Simulation summary

Compound	Symmetry	Case	Theory	Calculated E$_g$ [eV]	observed
HfSnS4	Cmmm	-	WC	0.00	-
BiAsTe$_2$S	P2/m	-	HSE03	0.56	-
AgCuAsO4	I-4	+3% shear strain between [100] and [001]	DFT (PBEsol)	0.00	-
MgSnP2O8	C2/m	-1.5% biaxial strain in the (100) plane, other dimensions held	mTASK	5.14	-
La2O3	R-3	-	HSE06 hybrid DFT	4.98	La2O3 (P-3m1): band gap 6.0 eV (approximate)
LaInAlSn intermetallic	Pmmm	-	HISS+SOC	0.00	-
gold indium sulfide (AuInS$_2$)	R-3m	[0001] axis strained uniaxially by +1%	HSE06 hybrid DFT	1.76	-
Pb$_2$SSe	R-3m	-	HISS+SOC	0.24	PbS0.5Se0.5 (alloy, Fm-3m): band gap 0.33 eV (300 K)
yttrium scandium indium nitride (YScInN$_3$)	P3m1	(0001) biaxial strain, ε$_∥$ = -3%, ε$_⊥$ = 0	MN15-L	1.35	-
alpha-SnSe	-	strained +6.75% in shear between [010] and [100]	r²SCANh	1.24	unstrained SnSe (Pnma): band gap 0.88 eV (polycrystal, 95% dense, UV-Vis-NIR reflectance)
rubidium scandium oxide (RbScO$_2$)	I-42d	in the RbAlO$_2$ lattice	HSEsol	5.90	-
InGaSb2	P-4m2	-	mBJ	0.42	Ga0.5In0.5Sb (alloy, F-43m): band gap 0.34 eV
NBrCl	P-1	(100) biaxial strain, ε$_∥$ = +2.4%, ε$_⊥$ = 0	evGW@r²SCAN	5.46	-
Au$_2$ZnSiS$_4$	I-4	-	LC-ωPBE	6.83	-
scandium aluminum oxide (ScAlO$_3$)	P2$_1$/m	under biaxial strain of +3% in the (100) plane	AM05	4.75	-
vanadium lead oxide (VPbO$_2$)	R-3m	[11-20] axis strained by +2%, remaining dimensions unchanged	PBEsol+SOC	0.00	-